DFT results

## HfSSe in P3m1, -1% [11-20] uniaxial strain
GW (G0W0 from PBE) results
calculated direct gap Eg,dir: 2.264 eV

## Y₂Se₂HI in Pmm2, under biaxial strain of +3% in the (010) plane
GW (G0W0 from LDA) results
calculated direct gap Eg,dir: 1.141 eV

## AgTlTe in Pnma, (001) biaxial strain, ε∥ = +1.6%, ε⊥ = 0
HSE06@PBE results
calculated direct gap Eg,dir: 1.177 eV

## α-SnS, under biaxial strain of +2.4% in the (100) plane
GW (G0W0 from PBE) results
calculated direct gap Eg,dir: 1.564 eV
experiment: unstrained SnS (orthorhombic puckered-layer (Pmcn), Pnma): smallest direct gap = 1.28 eV (300 K, polarized reflection/transmission)

## K₃BrI₂ in P-3m1
HSE06 results
calculated direct gap Eg,dir: 4.521 eV

## orthorhombic GeS
GW (G0W0 from PBE) results
calculated direct gap Eg,dir: 1.536 eV
experiment: smallest direct gap = 1.59 eV (single crystal, 295 K, photoreflectance)

## Ga₂PAs in P3m1
HSEsol results
calculated direct gap Eg,dir: 1.526 eV
experiment: GaP0.5As0.5 (alloy, F-43m): smallest direct gap = 2.04 eV (polycrystal, 1e+17 carriers per cm³, 300 K, electroreflectance)

## BePb₂S₂Se in P3m1, lattice parameters set to BeCd₂S₂Se values
PBEsol results
remark: doubtful: the gap is so narrow that the bands may be crossed or inverted
calculated direct gap Eg,dir: 0.769 eV

## wurtzite BAs
GW (G0W0 from PBE) results
calculated direct gap Eg,dir: 2.845 eV
experiment: BAs (F-43m): smallest direct gap = 4.12 eV (298 K, ellipsometry)

## GeSiO₃ in Pm-3m
PBE0@PBE results
calculated direct gap Eg,dir: 4.306 eV

## WS₂, freestanding sheet, biaxially strained in plane by +4.8%
PBEsol results
calculated direct gap Eg,dir: 1.369 eV

## ZrHf₂SSe₅ in P3m1, +0.5% [0001] uniaxial strain
LDA results
calculated direct gap Eg,dir: 1.074 eV

## CdZnCl₄ in C2/m, under biaxial strain of +1.2% in the (100) plane
HSE06@PBE results
calculated direct gap Eg,dir: 5.023 eV

## GeSiN₂O in Cm
HSE06@PBE results
calculated direct gap Eg,dir: 4.792 eV

## rutile MgF₂, (001) biaxial strain, ε∥ = +1.6%, ε⊥ = 0
GW (G0W0 from PBE) results
calculated direct gap Eg,dir: 10.91 eV
experiment: unstrained MgF2 (P42/mnm): band gap = 12.0 eV

## TiO₂ in P3₂21
HSE06 results
calculated direct gap Eg,dir: 5.040 eV
experiment: TiO2 (anatase, I41/amd): smallest direct gap = 3.5 eV

## HfPtS2Se2 in Pm
HSE06@PBE results
calculated direct gap Eg,dir: 1.491 eV

## PbAl₂ZrO₆ in R32
HSE06@PBE results
calculated direct gap Eg,dir: 4.468 eV

## half-Heusler ZrCoBi
GW (G0W0 from PBE) results
calculated direct gap Eg,dir: 1.790 eV

## wurtzite ZnSe, -0.8% [0001] uniaxial strain
HSE06@PBE results
calculated direct gap Eg,dir: 2.199 eV
experiment: unstrained ZnSe (wurtzite, P63mc): band gap = 2.83 eV (300 K, direct)

## Cu₂InGaO₄ in P-3m1
HSEsol results
calculated direct gap Eg,dir: 2.673 eV

## Zn₅STe₄ in R3m
LDA results
calculated direct gap Eg,dir: 0.455 eV

## Cd₄BeTe₅ in R3m
PBEsol results
calculated direct gap Eg,dir: 0.879 eV

## MgInAlO₄ in R3m, +2% [1-100] uniaxial strain
PBE+rVV10L results
calculated direct gap Eg,dir: 2.575 eV